| formula | space group | case | experimental value | theory | result |
|---|---|---|---|---|---|
| wurtzite aluminium nitride | P63mc | -1% biaxial strain parallel to (10-10) | unstrained AlN (P63mc): volume 10.43 Å³/atom (diffraction) | revPBE+D3(BJ) | volume 10.0 Å³/atom |
| rhombohedral ordered In0.5Al1.5O3 | R3 | +0.8% biaxial strain parallel to (0001) | - | PBEsol | lattice constant a 5.005 Å; lattice constant c 13.25 Å; density 5.055 g/cm³; mean distance to the nearest neighbour 1.907 Å; shortest distance from In to its first shell of neighbours 2.075 Å; longest distance from In to its first shell of neighbours 2.289 Å |
| TiHf2O6 | C222 | +3.6% shear strain between [100] and [010] | - | PET-OMat-S (machine-learned potential) | energy relative to the unstrained cell 1.576 meV/atom; shear stress 0.600 GPa |
| Ti7CN6 | R-3m | +2.4% uniaxial strain along [0001] | - | r2SCAN | density of states within about 0.4 eV of the Fermi level 0.393 states/eV per atom; energy relative to the unstrained cell 7.511 meV/atom; uniaxial stress, positive in tension 10.61 GPa |